Computed values

BiAgSr in P6_3mc, no. 186 was studied in r²SCAN, where its bulk modulus K equals 37 GPa.
Sn3Pt13 in Im-3m, no. 229 was studied in GGA-PBE, where its bulk modulus K equals 209 GPa.
CuMn2O5(OH) in Pmn21 was studied in r²SCAN+rVV10, where its bulk modulus K equals 206 GPa.
Within GGA-PBE, NaI in P6_3mc, no. 186 is found to have a bulk modulus K of 10 GPa. When NaI (rocksalt, Fm-3m) is measured, the bulk modulus is 14.91 GPa (298 K, isothermal, from compiled elastic constants).
KLa(CO3)2 in R-3 was studied in r²SCAN+rVV10, where its bulk modulus K equals 42 GPa.
Within r²SCAN, LaZnAl3 in I4mm is found to have a bulk modulus K of 77 GPa.
Within GGA-PBE, AlB2-type VB2 is found to have a bulk modulus K of 285 GPa. In experiments on it, the bulk modulus is 262 GPa (high-pressure X-ray diffraction).
Bi5MnPr3 in P6_3/mcm, no. 193 was studied in r²SCAN, where its bulk modulus K equals 55 GPa.
Within r²SCAN+rVV10, Mg6O7H2 in R-3m, no. 166 is found to have a bulk modulus K of 117 GPa.
Within GGA-PBE, Pt3Ti in P6_3/mmc, no. 194 is found to have a bulk modulus K of 235 GPa.
Within r²SCAN+rVV10, BiCsS2 in R-3m, no. 166 is found to have a bulk modulus K of 43 GPa.
Within r²SCAN, Pt3Sc2Ge2 in Pbam, no. 55 is found to have a bulk modulus K of 165 GPa.